Computed values

B2 Co2 Mn1 Ni1 (space group Fmm2, #42)
functional: MACE-MPA-0 (machine-learned potential)
remark: without LO-TO splitting
highest zone-center phonon: 498 cm-1

Au1 Cu4 Pd1 (space group F-43m, #216)
functional: DFT-PBEsol
remark: without LO-TO splitting
highest zone-center phonon: 368 cm-1

B1 CdO, biaxial ε_∥ = -0.75%, (110) plane
functional: PET-OMAD-S (machine-learned potential)
remark: without LO-TO splitting
highest zone-center phonon: 282 cm-1
experiment: unstrained CdO (rocksalt, Fm-3m): highest zone-centre phonon = 262 cm⁻¹ (infrared measurements)

ordered BaZr0.5Ti0.5S3 (space group Fm-3m, #225)
functional: DFT-PBEsol
remark: without LO-TO splitting
highest zone-center phonon: 451 cm-1

Ag4 Co1 Ni1 (space group P4/mmm, #123)
functional: DFT-HSE06
remark: doubtful; without LO-TO splitting
highest zone-center phonon: 187 cm-1

K4H2ClBr (space group P2/m), at 4 GPa
functional: DFT-PBEsol
remark: without LO-TO splitting
highest zone-center phonon: 764 cm-1

C1 Hf1 Si1 Zr1 (space group Pmn21, #31)
functional: PET-MAD-S 1.6 (machine-learned potential)
remark: without LO-TO splitting
highest zone-center phonon: 586 cm-1

Rb2CsIrCl6 (space group I4/m)
functional: DFT-HSE06
remark: without LO-TO splitting
highest zone-center phonon: 330 cm-1